CaCdSi$_2$N$_4$ in I$\bar{4}$, #82, on the lattice of CaZnSi2N4 by DFT-PBEsol (remark: without LO-TO splitting) => top zone-centre optical mode 965 1/cm
copper zinc tin selenide (Cu$_2$ZnSnSe$_4$) in I$\bar{4}$2m, #121, -2% biaxial strain in the (110) plane by DFT-r2SCAN => volume 22.6 Å3/atom; vs observed: unstrained Cu2ZnSnSe4 (I-42m): volume = 22.93 Å³/atom (diffraction)
GaAl2N2As in Cm by PET-MAD-S 1.6 (machine-learned potential) => G$_{VRH}$ 79.28 GPa, isotropic Young's modulus in the Voigt–Reuss–Hill (VRH) scheme 200.5 GPa, ν$_H$ 0.265, Vickers hardness H$_V$ from an empirical formula 11.97 GPa, longitudinal wave velocity of the polycrystalline aggregate 7.389 km s⁻¹, transverse sound velocity v$_t$ of the polycrystalline aggregate 4.181 km s⁻¹
zinc mercury bismuth arsenide (ZnHgBi$_2$As$_2$) in Pm, #6 by AM05 => electronic density of states near the Fermi level (within about 0.2 eV) 0.382 states/eV per atom
indium gallium oxide (InGaO$_3$) in R3c, #161 by DFT-HSE06 => calculated direct gap E$_g$,dir 3.499 eV; vs observed: InGaO3 (β-Ga2O3 type, C2/m): band gap = 3.3 eV (approximate)
K2YSbTe4 in P2/m by DFT (LDA) => directional harmonic mean hole mass ⟨1/m$_h$*⟩⁻¹ 0.508 m_0
intermetallic V$_4$CoAg in P4/mmm, #123, on the lattice of Ti4CoAg by DFT-PBEsol (remark: without LO-TO splitting) => top zone-centre optical mode 241 1/cm
strontium aluminum oxide (SrAlO$_3$) in Pm$\bar{3}$m, #221, +3% shear strain between [110] and [001] by DFT-r2SCAN => lowest zone-center optical phonon frequency (negative if imaginary) 192.6 1/cm
intermetallic MoRh$_2$ in P6$_3$/mmc, #194 by DFT-HSE06 => lowest zone-center optical phonon frequency (negative if imaginary) 101.0 1/cm
intermetallic Rb$_2$KAu$_3$Bi$_2$ in R$\bar{3}$m, #166, at 2 GPa by DFT-PBEsol => lowest zone-center optical phonon frequency (negative if imaginary) 31.23 1/cm
intermetallic BaPt$_2$Au$_3$ in Cmmm, #65 by HSE12s => electronic density of states near the Fermi level (within about 0.4 eV) 0.224 states/eV per atom, largest normal-mode wavenumber at the simulation cell's Brillouin-zone center 179.1 1/cm, ΔH$_{mix}$ relative to BaPt$_5$ (P6/mmm) and BaAu$_5$ (P6/mmm) -62.01 meV atom⁻¹
potassium thallium aluminum fluoride (KTl$_2$AlF$_6$) in Fm$\bar{3}$m, #225 by BLYP => conduction-band effective mass 0.55 m_0
HgPb$_3$S$_3$Se in R3m, #160 by rVV10 => calculated direct gap E$_g$,dir 0.574 eV
hafnium zirconium titanium nitride (Hf$_2$Zr$_3$TiN$_6$) in P$\bar{6}$2m, #189 by DFT-PBEsol => lowest zone-center optical phonon frequency (negative if imaginary) 152.6 1/cm, ab-plane electron-phonon resistivity at 300 K 29.74 μΩ cm, phonon-limited electrical resistivity ρ$_c$ at 300 K 10.02 μΩ cm, e-ph coupling constant 0.358, electron mean free path at 300 K 8.638 nm
Ag$_2$HgSnS$_2$Se$_2$ in Fmm2, #42 by DFT-HSE06 => conduction-band effective mass 0.09 m_0
SnWS4 in P2/m by BEEF-vdW => electronic density of states near the Fermi level (within about 0.2 eV) 0.260 states/eV per atom
silver gold indium sulfide (AgAuIn$_2$S$_4$) in I$\bar{4}$, #82 by DFT-r2SCAN (remark: doubtful: the gap is so narrow that the bands may be inverted) => directional harmonic mean hole mass ⟨1/m$_h$*⟩⁻¹ 0.152 m_0
intermetallic Nd$_2$Ni$_2$Ga in Immm, #71 by SevenNet-l3i5 (machine-learned potential) => volume 20.0 Å3/atom
niobium gallium nitride (NbGaN$_2$) in P3m1, #156 by HISS+SOC => electronic density of states near the Fermi level (within about 0.2 eV) 0.325 states/eV per atom, Fermi-surface average of v$_F$ 4.241 10⁵ m/s
MgGa2O4 in Cmcm, on the lattice of MgAl2O4 by DFT-HSE06 => calculated VBM–CBM gap 5.77 eV
Ta$_2$CB in P$\bar{3}$m1, #164 by SevenNet-l3i5 (machine-learned potential) => lowest zone-center optical phonon frequency (negative if imaginary) 58.68 1/cm
Ta$_6$As$_5$P in P$\bar{6}$2m, #189 by DFT-HSE06 => lowest zone-center optical phonon frequency (negative if imaginary) 118.1 1/cm
In2Al2P3Sb in R3m, +2% biaxial strain in the (11-20) plane, other dimensions held by DFT-HSE06 => lowest zone-center optical phonon frequency (negative if imaginary) 48.13 1/cm
sodium lithium gold carbide (Na$_2$LiAu$_3$C$_6$) in R32, #155 by BLYP => directional harmonic mean hole mass ⟨1/m$_h$*⟩⁻¹ 0.937 m_0